Calculations on tetragonal boron thiophosphate (space group I$\bar{4}$, tetragonal) with GW (G₀W₀@r2SCAN) yield a calculated band gap of 3.9 eV. As measured, BPS4 (alloy, Ibam) has a band gap of 3.3 eV (UV-vis-NIR spectroscopy).

With r2SCAN meta-GGA, we obtain for SiNF (space group Pca21) a calculated band gap of 6.2 eV.